Simulation summary

Crystal, Space group, System, experimental value, Method, Remark, Result
2H-SnS2, P-3m1, -, "smallest direct gap = 2.88 eV (CdI2 type (C6), direct transition, optical absorption)", PBE+D3(BJ), -, calculated lowest direct band-gap energy E_dir 1.739 eV
PtNiAl2, #139, -, -, r2SCAN, -, volume 13 Å³ per atom
Li2AgGe, Fm-3m, "(110) surface, 6.6 Å film", -, LDA, -, vacuum work function 3.8 eV
Co2NiSi6, #71, -, -, LDA, -, electronic density of states near the Fermi level (within about 0.2 eV) 0.238 states/eV per atom
K, -, "(001)-cut slab, about 8 Å thick, with Pb for the outermost K", -, PBE+SOC, doubtful, electronic density of states near the Fermi level (within about 0.2 eV) 0.569 states/eV per atom
Mg6CdZnO8, #123, "neutral vacant O site (next to 2 Cd and 4 Mg), 32-atom cell", -, HSE06@PBE, -, calculated largest gap near EF 3.018 eV; calculated E_gap (HOMO-LUMO) 3.018 eV
YNbO4, #13, -, -, PBEsol, -, electron effective mass 1.80 m_e
HfN, #194, -, "HfN (B1, Fm-3m): formation enthalpy = -88.2 kcal/mol, or -1.91 eV/atom (298 K)", PET-OMAD-S (machine-learned potential), -, ΔHf -1.9 eV per atom
BiSc2SbSe2Te4, -, sheet, -, PET-OMAD-S (machine-learned potential), -, ΔHf -0.8 eV per atom
Li2AuGa, #216, -, -, PBEsol, -, electronic density of states near the Fermi level (within about 0.2 eV) 0.295 states/eV per atom; average Fermi velocity 10.39 10⁵ m/s
GeSiCSn, #156, "neutral vacant Ge site, 36-atom cell, from the pure elements", -, PET-OMat-S (machine-learned potential), -, defect formation enthalpy ΔHf 1.9 eV
Mg3ZnO4, C2/m, "(010) surface, 4.5 Å film", -, HSE06@PBE, -, calculated band-gap energy 2.3 eV
InGa3AlBP6, #1, -, -, PBEsol, -, calculated largest gap near EF 1.084 eV; calculated E_gap (HOMO-LUMO) 1.084 eV
Ga2TeSe, R3m, "sheet, 1 layer", -, PBEsol+D3, doubtful, CBM depth below vacuum 4.1 eV
YAlN2(11-20) surface, #156, 6.9 Å film, -, r2SCAN, -, IP 3.6 eV
TiGe2O6, C2, "(001) surface, 17.6 Å film", -, optB88-vdW, -, CBM depth below vacuum 4.6 eV
InTe, P63/mmc, "sheet, 1 layer", "InTe (P63/mmc): band gap = 2.1 eV (film, 1 layer, scanning tunnelling spectroscopy)", HSE06@PBE, -, calculated band-gap energy 2.2 eV
In2GaAs3(11-20) surface, #156, 4.3 Å film, -, PET-OMAD-S (machine-learned potential), -, E_surf 0.5 J/m²
HfZr2MoC4, Cm, "(010) surface, 8.1 Å film", -, PBE, -, vacuum work function 3.4 eV
FeNiSi4, R-3m, "Co substituting for Fe, 1 in 4", -, PBE, -, unit-cell parameter a 3.808 angstrom; c lattice constant 18.71 angstrom; average distance from the dopant site to its 8 nearest neighbors 2.320 angstrom; ΔV/V (per-atom volumes) -0.169 %
HfTiSi2(100) surface, #31, 9.2 Å film, -, PBEsol, -, mean NN distance 2.486 angstrom; film thickness (nucleus to nucleus) 7.556 angstrom; shortest interatomic distance 2.384 angstrom
w-BN, P63mc, "(11-20) surface, 7.6 Å film", "BN (cubic, F-43m): electron affinity = -0.3 eV", PBE, -, CBM depth below vacuum 2.7 eV
CoNiGeSi(001) surface, #11, 11.7 Å film, -, PBE, -, vacuum work function 4.4 eV
CuPt, #123, -, -, RPBE, doubtful, electronic density of states near the Fermi level (within about 0.4 eV) 0.844 states/eV per atom